Crystal & Symmetry & Case & Theory & Remark & Result & experiment \\
\hline
B1 lead selenide & - & uniaxial ε_[001] = +3.6%, ε⊥ = 0 & GW (G0W0@PBEsol) & - & theoretical band gap 0.68 eV & unstrained PbSe (cubic, Fm-3m): band gap 0.28 eV \\
HfSiC2 & R3m & -2.4% biaxial strain in the (0001) plane & GGA-PBE & doubtful & hole mass (harmonic mean over directions) 1.150 m_e & - \\
cadmium telluride & - & ε_biax = +1.2% in the (001) plane & GW (G0W0@PBE) & - & theoretical smallest direct gap 1.333 eV & unstrained CdTe (F-43m): band gap 1.44 eV \\
ScInN2 & No. 160 & - & rSCAN & - & hole mass (harmonic mean over directions) 0.931 m_e & - \\